Simulation summary

Formula, Symmetry, Case, Theory, Volume in PBEsol [Å³ per atom], Formation energy in PBEsol [eV per atom], expt.
Ta₄BTe₈, Pbam, compare: elements, DFT (PBEsol), 25.92, -0.432, volume = 25.30 Å³/atom (diffraction)
BaSi, Cmcm, compare: elements, DFT (PBEsol), 30.05, -0.499, "volume = 30.97 Å³/atom (diffraction), formation enthalpy = -100 kJ/mol (give or take 0.03, by Knudsen effusion)"